Computed values

[mBEEF] Pb2SnSrTe4 [#123]: V/N = 35 Å^3/atom
[HISS] ScSe2Y [#160]: V/N = 22 Å^3/atom
[PET-OMat-S (machine-learned potential)] Au4Ag [C2/m]: V/N = 18 Å^3/atom
[HSE06 hybrid DFT] In3Ga2As4Sb [R3m]: V/N = 28 Å^3/atom
[r2SCAN+SOC] Ag4AsBiK2 [#25]: V/N = 28 Å^3/atom
[r2SCAN meta-GGA] Cu3Te [#221]: V/N = 15 Å^3/atom
[MACE-MPA-0 (machine-learned potential)] FeGaMnNi [#216], at p = 5 GPa: V/N = 12 Å^3/atom
[HSE06 hybrid DFT] KTlS2 [P-6m2]: V/N = 31 Å^3/atom
[DFT (PBEsol)] AsBaFe2P [#107]: V/N = 18 Å^3/atom
[HSE06 hybrid DFT] GeV5 [#65], at p = 10 GPa: V/N = 13 Å^3/atom
[r2SCAN+SOC] Au2GaZr [#139]: V/N = 18 Å^3/atom
[r2SCAN meta-GGA] AgC2N3 [#62], -3% axial strain in the [001] direction: V/N = 15 Å^3/atom [experiment: unstrained AgC2N3 (Pnma): volume = 14.53 Å³/atom (diffraction)]